We ran r2SCAN meta-GGA on akimotoite (MgSiO<sub>3</sub>) (R-3, #148) and found that its bulk modulus B<sub>0</sub> is 212 GPa. In experiments on it, the bulk modulus is 212 GPa (ilmenite, Brillouin scattering).

We ran RPBE on cubic RbCaF<sub>3</sub> and found that its bulk modulus B<sub>0</sub> is 40 GPa. In the lab, RbCaF3 (Pm-3m) shows a bulk modulus of 50.33 GPa (cubic perovskite, 298 K, adiabatic, from single-crystal elastic constants, ultrasonic pulse).